First-principles data

compound; space group; method; lattice constant a [Å]; length of lattice vector b [Å]; c lattice constant [Å]; mass per unit volume [g/cm3]; average distance from each atom to its closest neighbor [Å]; experiment
alpha-PbF2; Pnma; DFT (PBEsol); 6.395; 3.857; 7.653; 8.628; 2.415; a = 6.427, b = 3.891, c = 7.636 Å (diffraction, on the paper's own axes), density 8.37 g/cm³ (α, PbCl2 type, X-ray)